Calculated properties

Compound, Space group, Theory, Mean atomic volume [Å³ per atom], observed
rhombohedral NiMnTi2O6, R3, r²SCAN+U, 11, -
triclinic NiP2O7, P-1, r²SCAN+U, 13, -
orthorhombic Ba2OS, Pnma, r²SCAN+rVV10, 30, -
LaMg3Pt2, Immm, r2SCAN, 22, -
monoclinic Mg5Al7O16, P2/m, r2SCAN, 10, -
monoclinic Na2Yb(CO3)2F, C2/c, r2SCAN, 12, -
orthorhombic KGa(SeO3)2, Pnma, r2SCAN, 15, "volume = 14.53 Å³/atom (173 K, diffraction)"
tetragonal HgZnS2, I-42d, r2SCAN, 22, -